Q: What does r2SCAN+rVV10 give for tetragonal lead bismuth niobate?
A: The average volume per atom is 13 Å3/atom.
When it is measured, the volume is 13.78 Å³/atom (diffraction).

Task: estimate the r2SCAN+U result for CuFeInO4 (Cm).
Answer: maximum magnetic moment on an individual atom 3.83 μB and volume magnetization μ0M 0.00 T

Task: estimate the VASP (PBEsol) with Borisov's relation result for polycrystalline Cu containing 0.23% Zr (grain size 60 nm, Σ5(310) boundaries).
Answer: Ea for metal self-diffusion in the solute-decorated GB 1.60 eV, solute retained in the grain interiors 0.042 at%, segregation energy ΔE_seg -1.75 eV and common logarithm of the failure time tf in hours 6.43

Q: What does vdW-DF3-opt2 give for La2SbCl2 (R-3m, #166)?
A: The average volume per atom is 31 Å3/atom.

Task: estimate the hybrid DFT (HSE06) result for BiSb3Se6 (Pmc2_1, #26).
Answer: calculated minimum direct energy gap 1.41 eV

Q: What does DFT (r2SCAN) give for InRu2Th2 (P4/mbm, #127)?
A: The ΔHf is -0.5 eV/atom.

Q: What does r2SCAN+rVV10 give for HgMg3Te4 (P-43m, #215)?
A: The calculated band gap Eg is 1.3 eV.

Task: estimate the r2SCAN+rVV10 result for Hg3S2F2 (I2_13, #199).
Answer: calculated minimum direct energy gap 2.65 eV

Q: What does r2SCAN+U give for a neutral vacancy on the oxygen sublattice (V_{O}) in Na2FeO4 (sodium ferrate(VI)) (Cmcm, #63) (O-rich)?
A: The defect formation enthalpy ΔHf is 0.9 eV.

Task: estimate the DFT (PBE) result for B2 BePd (Pm-3m, #221).
Answer: average volume per atom 11 Å3/atom
In the lab, it shows a volume of 11.13 Å³/atom (diffraction).

Q: What does r2SCAN+rVV10 give for InAsO4 (indium orthoarsenate) (I4_1/a, #88)?
A: The conduction-band density of states effective mass is 0.23 m0, the minimum directional electron effective mass is 0.23 m0, the m*e along the heaviest axis is 0.25 m0, the vertical energy gap from the conduction band edge to the next band up is 4.17 eV, the valence-band DOS effective mass is 15.34 m0 and the effective hole mass mh* along the direction of smallest mass is 3.23 m0.

Task: estimate the DFT (r2SCAN) result for AlCuAcSi2 (I4mm, #107).
Answer: ΔHf -0.4 eV/atom

Task: estimate the DFT (r2SCAN) result for ThGeP2O8 (P-1, #2).
Answer: calculated band gap Eg 4.3 eV

Q: What does a learned potential, on slabs that it relaxed and DFT didn't give for AlNd2O3N (I4mm, #107)?
A: The Wulff-averaged surface energy from slabs optimized by a machine learning interatomic potential without DFT relaxation is 1.75 J/m^2, the relative area of the predominant {hkl} family on the equilibrium crystal shape (ECS), from MLIP-optimized slabs without DFT reoptimization is 30 %, the flatness of the equilibrium crystal shape from slabs relaxed with a machine-learning potential rather than DFT is 1, the elongation of the Wulff construction from slabs optimized with a machine learning interatomic potential but not with DFT is 1.11 and the sphericity of the equilibrium crystal shape from slabs relaxed with a machine-learning potential rather than DFT is 0.96.

Task: estimate the DFT (r2SCAN) result for K2S (dipotassium monosulfide) (Fm-3m, #225).
Answer: average volume per atom 34 Å3/atom
When it is measured, the volume is 33.65 Å³/atom (diffraction).

Q: What does DFT (r2SCAN) give for LaIrGa2Ge (I4mm)?
A: The ΔHf is -0.8 eV/atom.

Task: estimate the RPBE result for the (101) surface of ThOsSi (Pnma) (remark: on (101), nearest to Os and Si).
Answer: RPBE dissociative adsorption energy of N2 (adjacent fragments) -0.47 eV

Q: What does our DFT code (r2SCAN) give for silicon containing 10^16 beryllium atoms per cm³ and grown at 1200 °C?
A: The log₁₀(p/cm⁻³) is 16.15, the acceptor binding energy is 0.0543 eV, the log₁₀ of the charge carried by compensating defects in e per cm³ is 12.9 and the dopant chemical potential relative to saturation is -0.399 eV.

Task: estimate the DFT (r2SCAN) result for the (0001) surface of Ti2CuN (P63/mmc).
Answer: γ_surf 1.9 J/m^2

Q: What does VASP (PBEsol with hybrid band edges) give for Ge, doped with 10^19.9 cm⁻³ Ga, grown at 900 °C with 10^−4 bar of hydrogen, annealed at 600 °C?
A: The log₁₀(p/cm⁻³) is 19.90, the acceptor binding energy is 0.00817 eV, the log₁₀ of the charge carried by compensating defects in e per cm³ is 12.85 and the dopant chemical potential relative to saturation is -0.519 eV.

Q: What does DFT (r2SCAN) give for ThRu2P2 (I4/mmm)?
A: The net magnetic moment μ is 0.0 μ_B/atom.

Task: estimate the r2SCAN+rVV10 result for the (100) facet of Tc2WZr (Fm-3m, #225).
Answer: vacuum work function 3.5 eV

Task: estimate the hybrid DFT (HSE06) result for Cu2BeSiSe4 (I-42m).
Answer: calculated band gap Eg 1.7 eV

Q: What does r2SCAN+rVV10 give for the (010) surface of GeOF2 (Cmcm)?
A: The IP is 10.7 eV.